r2SCAN predicts that SnCuAg2S4 [Fmm2] has a vt (polycrystal) of 1.842 km s⁻¹ and an elastic Debye temperature θD of 220.7 K. MACE-MPA-0 (machine-learned potential) gives Sn2Ge3Se6 [C2] an atomic volume of 26.1 Å³/atom. HSE06 gives Cu4ZnGe2 [P4/mmm] a mean density of states in a window of roughly ±0.2 eV centred on EF of 0.218 states/eV per atom. rVV10 gives ZrP2O6F2 [P-3m1] (+3% biaxial strain in the (0001) plane, other dimensions held) an E(ε) − E(0) of 16.25 meV per atom and an average in-plane stress (σxx + σyy)/2 (tensile > 0) of 5.948 GPa. r2SCAN predicts that Na2Mg2SbBi [P4mm] has an atomic volume of 28.1 Å³/atom. SevenNet-l3i5 (machine-learned potential) gives Co4CuFeSc2C2 [I4/mmm] (under an applied pressure of 8 GPa) an atomic volume of 10.8 Å³/atom. r2SCAN gives Ta2Mo3Ni [R-3m] a formation energy from the elements of 0.01 eV/atom. rev-vdW-DF2 gives GeSiC2 [P-6m2] (ε_[11-20] = -0.5%, uniaxial) (remark: without LO-TO splitting) a top zone-centre optical mode of 920 1/cm. PET-OMAD-S (machine-learned potential) predicts that ZnAgPt2 [Pmmm] has a lowest optical phonon frequency at Γ (imaginary shown as negative) of 73.75 1/cm. LDA predicts that SrMgF2 [R-3m] has a lowest optical phonon frequency at Γ (imaginary shown as negative) of 85.98 1/cm. PET-MAD-S 1.6 (machine-learned potential) predicts that Ag6SrF8 [R-3] has a formation energy from the elements of -1.74 eV/atom. LDA predicts that Rb4ClBr3 [Pm-3m] has a calculated energy gap of 4.00 eV. When unstrained BeS (F-43m) is measured, the band gap is 5.5 eV. TASK gives BeS [P42/mnm] (-0.5% uniaxial strain along [001]) a calculated energy gap of 4.54 eV. When PtSc (Pm-3m) is measured, the volume is 17.48 Å³/atom (diffraction). PET-OMAD-S (machine-learned potential) predicts that B2 PtSc [Pm-3m] has an atomic volume of 17.3 Å³/atom. PBEsol gives Ga3AlPt4Ge4 [P-43m] (ε_[001] = +2%, uniaxial) a mean density of states in a window of roughly ±0.4 eV centred on EF of 0.310 states/eV per atom, an E(ε) − E(0) of 1.296 meV per atom and a uniaxial stress (tension positive) of 1.132 GPa. PBEsol gives SnBe2GeAs4 [I-4] (+2% (001) biaxial strain) a lowest optical phonon frequency at Γ (imaginary shown as negative) of 84.59 1/cm. SCAN+rVV10 predicts that Y2CN2O2 [P-3m1] has a calculated lowest direct bandgap of 4.196 eV. HSE06 gives Ga2In2As3Sb [Amm2] a calculated energy gap of 0.00 eV. r2SCAN predicts that GaAlPdRu [Pmmm] (lattice fixed to that of RuPdZnGa) has a mean density of states in a window of roughly ±0.2 eV centred on EF of 0.270 states/eV per atom, a ⟨vF⟩ of 5.866 10⁵ m/s, a free-carrier plasma energy averaged over all directions of 4.930 eV and a direction-averaged ρλ of 17.29 10⁻¹⁶ Ω m². GW (G0W0 from r2SCAN) gives MgCN2 [R-3m] a calculated lowest direct bandgap of 6.742 eV. SG4 predicts that SnNa2Cl4F2 [C2/m] (remark: doubtful: it includes the strain energy of another functional's geometry) has a Na2SnF6–Na2SnCl6 mixing energy (P-31m endmembers as reference) of 5.850 meV per atom. r2SCAN+D3(BJ) gives In2SrO4 [Pnma] (-2% (010) biaxial strain) a mean clamped-ion dielectric constant of 4.173 and a long-wavelength refractive index n∞ averaged over polarisation directions of 2.043. rev-vdW-DF2 gives NbZrHf2N4 [P3m1] (remark: doubtful: it includes the strain energy of another functional's geometry) a formation energy from the elements of -1.86 eV/atom. PBEsol predicts that In3Zr5 [Cmmm] has a mean density of states in a window of roughly ±0.2 eV centred on EF of 0.880 states/eV per atom, a Hill-averaged shear modulus GH of 39.96 GPa, a Young's modulus (Voigt–Reuss–Hill average) of 106.0 GPa, a VRH Poisson's ratio of 0.326, a longitudinal sound speed in the polycrystalline material of 4.472 km s⁻¹ and a vt (polycrystal) of 2.273 km s⁻¹. r2SCAN50+SOC gives TlCdCsCl6 [P312] (-0.75% (0001) biaxial strain) a calculated energy gap of 6.52 eV. LDA predicts that ScAgZnAl [F-43m] (+2% biaxial strain in the (001) plane) (remark: doubtful: the average over energy may be far from the value at the Fermi level itself, and can even change the other way) has a mean density of states in a window of roughly ±0.2 eV centred on EF of 0.309 states/eV per atom. LDA predicts that anti-K2NiF4-type Bi2Ca4O (+2.25% shear, axes [001] and [110]) has a calculated lowest direct bandgap of 1.074 eV. PBEsol predicts that PdScP [F-43m] (remark: doubtful) has a static relative permittivity of 18.8. PBEsol predicts that ZnHgBeS3 [Imm2] (-1.5% (100) biaxial strain) has a lowest optical phonon frequency at Γ (imaginary shown as negative) of 36.70 1/cm. Experimentally, Cu2O (cubic, Pn-3m) has a density of 6 g/cm³ (298 K). r2SCAN gives Cu2O [Fd-3m] a density ρ of 3.237 g/cm^3, a mean NN distance of 1.813 Å, a unit cell dimension a of 8.374 Å and a closest interatomic contact involving copper of 1.813 Å. HSE06 predicts that ZnHgMg2S4 [P-4m2] has an effective mass of electrons of 0.23 mₑ. HSE06 predicts that SnBe2GeP4 [I-4] (-1% (001) biaxial strain) has an atomic volume of 18.3 Å³/atom.